DFT results

PBEsol run on Cs₃AuC₄N₄ in R3c, no. 161 finished: formation energy = -0.15 eV/atom
PET-OMAD-S (machine-learned potential) run on Ir₃Ga in I4/mcm, no. 140 finished: formation energy = -0.14 eV/atom
r2SCAN run on Li₂InGaTe₄ in I-4, no. 82 finished: static dielectric constant = 9.1
PET-MAD-S 1.6 (machine-learned potential) run on LaAgSi in I4₁md, no. 109 finished: lowest optical phonon at the zone centre (negative if imaginary) = 70.85 cm⁻¹
r2SCAN run on tetragonal GeO₂, applied [001]–[110] shear of +4.5% finished: energy relative to the unstrained cell = 9.326 meV/atom, shear stress = 7.137 GPa
HSE06+D3(BJ) run on InGa₅Se₅S in Cm, no. 8 finished: volume = 23.8 Å³/atom
PBEsol run on CsK₃GaI₅ in P1, no. 1 finished: density = 3.597 g/cm³, mean distance to the nearest neighbour = 3.329 Å, lattice constant a = 7.164 Å, lattice constant b = 8.580 Å, lattice constant c = 8.587 Å, mean distance from K to its 6 nearest neighbours = 3.539 Å
PBEsol run on Li₂BaMg₂Ge₂ in R-3m, no. 166 finished: density of states within about 0.2 eV of the Fermi level = 0.132 states/eV per atom
GW (G0W0@HSE06) run on KNaAu2Te2 in Amm2, on the lattice of KNaAu2Se2 finished: computed smallest direct gap = 2.745 eV
MACE-MPA-0 (machine-learned potential) run on Sr₂AuAs in Fm-3m, no. 225 (remark: without LO-TO splitting) finished: highest zone-center phonon = 120 cm-1
r2SCAN run on KRbMg₂As₂ in P4mm, no. 99 finished: electron effective mass = 0.17 m_e
r²SCAN+D3(BJ) run on monoclinic SiAs in C2/m, no. 12, under 1.5 GPa finished: lattice constant a = 15.61 Å, lattice constant b = 3.653 Å, lattice constant c = 9.372 Å, density = 3.971 g/cm³, mean distance to the nearest neighbour = 2.342 Å, shortest distance from As to its first shell of neighbours = 2.359 Å [experiment: SiAs (C2/m): b = 3.668, c = 9.529 Å (X-ray diffraction, on the paper's own axes); SiAs (C2/m) at ambient pressure: density = 3.76 g/cm³]